First-principles data

HSE06 hybrid DFT gives TiRb2Br6 (Fm-3m, No. 225) a calculated least direct gap of 2.63 eV.
When ZrCs2Br6 (Fm-3m) is measured, the optical gap is 3.76 eV (nanostructure, UV-visible absorption onset). HSE06 hybrid DFT predicts that vacancy-ordered double perovskite ZrCs2Br6 has a calculated least direct gap of 3.88 eV.
r²SCAN+rVV10 gives InScS2 (R-3m, No. 166) a calculated least direct gap of 1.47 eV.